1. ordered Sn$_{0.75}$Ge$_{0.25}$S$_{0.25}$Se$_{1.75}$ (Cm, No. 8), two-dimensional (2D) nanosheet, layer count 1: r2SCAN (remark: doubtful: it includes the strain energy of another functional's geometry) E$_{form}$ -0.3 eV per atom
2. chalcopyrite ZnSnSb$_2$: r2SCAN a-axis lattice constant 6.325 Å, c lattice constant 12.63 Å; vs experiment: a = 6.28, c = 12.56 Å (chalcopyrite)
3. wurtzite-stannite Cu$_2$ZnSiS$_4$, Bi atom occupying a Si lattice site, substitution level 1/4: HISS calculated max. energy gap near E$_F$ 1.824 eV, calculated energy gap between occupied and unoccupied states 0.927 eV, cell spin magnetic moment 1 μB, highest spin magnetic moment among all atomic sites 0.166 μB; vs experiment: undoped Cu2ZnSiS4 (orthorhombic, wurtzite-derived, Pmn21): band gap = 3.25 eV
4. RbYIn$_2$I$_6$ (R3, No. 146), neutral I vacancy (2-fold site), 30 atoms/cell: r2SCAN cell spin magnetic moment 1 μB, highest spin magnetic moment among all atomic sites 0.130 μB
5. monoclinic InVO$_4$ (C2/m, No. 12), Tl atom occupying an In lattice site (site 1 of 2), substitution level 1/4: r2SCAN a-axis lattice constant 10.30 Å, length of lattice vector b 9.564 Å, c lattice constant 7.075 Å, average of the 6 shortest interatomic distances from the doping site 2.241 Å, ΔV$_{atom}$/V$_{atom}$ 1.786 %
6. Pt$_2$NiAg (P4/mmm, No. 123): PBEsol density of states within about 0.2 eV of the Fermi energy 1.018 states/eV per atom, mean Fermi velocity ⟨v$_F$⟩ 3.359 10⁵ m/s, spin polarisation in the vicinity of the Fermi level -45.69 %, Voigt–Reuss–Hill shear modulus 70.13 GPa, Young's modulus (Voigt–Reuss–Hill average) 189.7 GPa, elastic constant C$_{11}$ 350.6 GPa
7. D022 NbAl$_3$, Ca atom occupying a Nb lattice site, substitution level 1/9: r2SCAN a-axis lattice constant 3.857 Å, c lattice constant 8.654 Å, average of the 12 shortest interatomic distances from the doping site 2.902 Å, ΔV$_{atom}$/V$_{atom}$ 2.386 %
8. ordered Hf$_{0.5}$Zr$_{0.5}$STe (P2/m, No. 10): rev-vdW-DF2 calculated electronic band gap 0.0 eV
9. CaScAu$_4$, slab cut parallel to the (110) plane, t ≈ 10 Å, outermost Au atoms replaced with Cu: r2SCAN density of states within about 0.2 eV of the Fermi energy 0.558 states/eV per atom
10. Fe$_3$Ir (Pmmn, No. 59): r2SCAN (remark: doubtful: it relaxed to a cell whose proportions differ from the given one's by over 8%) min. optical phonon freq. at Γ (imag. as negative) -54.60 cm-1
11. Na3SmBr6 (R-3): PBEsol cell volume per atom 32 Å³/atom
12. Cs$_2$SnCl$_2$At$_2$ (I4/mmm, No. 139): PET-MAD-S 1.6 (machine-learned potential) min. optical phonon freq. at Γ (imag. as negative) -42.18 cm-1
13. MnAl (Pm-3m, No. 221), (110) surface plane, 14.4 Å slab: PBEsol E$_{vac}$ − E$_F$ 4.7 eV
14. Hf2CN (I41/amd), (101) surface, 8.1 Å film: r²SCAN+D3(BJ)-ATM density of states within about 0.2 eV of the Fermi energy 0.177 states/eV per atom
15. ZrPd$_2$In (P4/mmm, No. 123), (110) surface plane, 4.8 Å slab: r2SCAN density of states within about 0.2 eV of the Fermi energy 0.823 states/eV per atom
16. Rh2Co3Ni (P3m1): vdW-DF-cx (remark: doubtful: it includes the strain energy of another functional's geometry) E$_{form}$ 0.1 eV per atom
17. Zr$_3$CoNi$_2$Al$_3$ (P-62m, No. 189): BLYP density of states within about 0.4 eV of the Fermi energy 0.778 states/eV per atom
18. Bi$_3$InSe$_6$ (P2$_1$/m, No. 11): PBEsol calculated max. energy gap near E$_F$ 0.253 eV, calculated energy gap between occupied and unoccupied states 0.253 eV; vs experiment: Bi1.5In0.5Se3 (alloy, R-3m): band gap = 0.6 eV (film, optical)
19. Ti$_2$Pd$_3$ (Cmcm, No. 63), (100) surface plane, 7.0 Å slab: r2SCAN E$_{vac}$ − E$_F$ 4.7 eV
20. BaZnO2 (Cmcm): PBEsol Voigt–Reuss–Hill shear modulus 47.57 GPa, Young's modulus (Voigt–Reuss–Hill average) 123.3 GPa, Poisson's ratio (Voigt–Reuss–Hill average) 0.296, longitudinal wave velocity of the polycrystalline aggregate 5.054 km/s, polycrystalline shear wave velocity 2.718 km/s, Θ$_D$ (elastic) 365.3 K
21. ordered Cd$_{0.25}$Hg$_{0.75}$Te (P-4m2, No. 115), Al atom occupying a Hg lattice site (site 2 of 2), substitution level 1/12: LDA energy of substitution 0.0 eV
22. delafossite ScAgO$_2$, (11-20) surface plane, 9.6 Å slab: LDA VBM depth below vacuum 5.3 eV
23. K$_2$TiF$_5$ (Immm, No. 71), (100) surface plane, 9.9 Å slab: N12 net spin moment 0.1 μB per atom
24. BiMnSe$_3$ (P2$_1$/m, No. 11), (100) surface plane, 12.0 Å slab: HSE06 (remark: doubtful: it includes the strain energy of another functional's geometry) surface energy 0.0 J/m2
25. ordered ZrSe$_{1.5}$Te$_{0.5}$ (C2/m, No. 12), two-dimensional (2D) nanosheet, layer count 1: MS-B86bl VBM depth below vacuum 5.0 eV
26. ordered In$_{0.5}$Ga$_{0.5}$S (Cm, No. 8), two-dimensional (2D) nanosheet, 2-layer-thick film: mBEEF (remark: doubtful) VBM depth below vacuum 5.9 eV
27. LaRh$_2$ (P6$_3$/mmc, No. 194), (10-10) surface plane, 4.6 Å slab: HSE06 density of states within about 0.2 eV of the Fermi energy 0.768 states/eV per atom
28. TiSi3O8 (Immm): rigid-ion Morse (force field) K$_0$ 278 GPa
29. W$_2$MoSe$_2$Te$_4$ (P3m1, No. 156), neutral Mo vacancy, 36-atom supercell, elemental reference states: r²SCAN+rVV10 (remark: doubtful) formation enthalpy 3.1 eV
30. ordered Ga$_{0.6}$Al$_{0.4}$P$_{0.8}$Sb$_{0.2}$ (Imm2, No. 44), neutral P antisite on the Ga site (site 1 of 3), 50-atom supercell, elemental reference states: PBEsol formation enthalpy 2.5 eV
31. Zr$_4$NbC$_5$ (I4/mmm, No. 139), Hf atom occupying a Nb lattice site, substitution level 1/5: r2SCAN a-axis lattice constant 3.303 Å, c lattice constant 23.33 Å, average of the 6 shortest interatomic distances from the doping site 2.341 Å, ΔV$_{atom}$/V$_{atom}$ 0.426 %
32. RhNiAl$_2$, slab cut parallel to the (110) plane, with a thickness of about 12 Å: PBEsol density of states within about 0.2 eV of the Fermi energy 0.515 states/eV per atom